Simulation summary

Compound & Space group & System & observed & Functional & Remark & Volume [Å³ per atom] \\
\hline
HfIrSi & Pnma & - & - & HSE06 & - & 15.6 \\
NaRhSe$_2$ & R$\bar{3}$m, rhombohedral & - & - & r2SCAN & - & 20.4 \\
Ba2ScBiN6 & P4/mmm & 2 + 2 superlattice & - & HISS & doubtful: the cells may be in different spin or electronic states, so their differences needn't come from the stated change & 16.0 \\
TaNbS4 & P-3m1 & 4 + 4 superlattice & - & rVV10 & - & 19.8 \\
vanadium ditelluride & P$\bar{3}$m1, trigonal & - & VTe2 (C2/m): volume = 24.47 Å³/atom (diffraction) & r2SCAN+D3(BJ) & - & 25.6 \\
HfCuGa & P6$_3$/mmc, hexagonal & - & - & r2SCAN & - & 16.0 \\
Sc$_2$SiSe & Cmcm, orthorhombic & - & - & SevenNet-l3i5 (machine-learned potential) & - & 19.4 \\
YLuTa$_2$N$_4$ & P$\bar{3}$m1, trigonal & 3 + 3 superlattice & - & PBEsol & - & 11.6 \\
SrYLuH$_8$ & Pmm2, orthorhombic & 2 + 2 superlattice & - & PBEsol & - & 13.8 \\
MoCr5 & Cmmm & - & - & PBEsol & - & 11.9 \\
Zr$_4$Ta$_2$BiSb & P4/mmm, tetragonal & 1 + 1 superlattice & - & r2SCAN & - & 21.5 \\
Pt$_4$CuAuIn$_2$ & P4/mmm, tetragonal & 1 + 1 superlattice & - & SevenNet-l3i5 (machine-learned potential) & - & 16.5 \\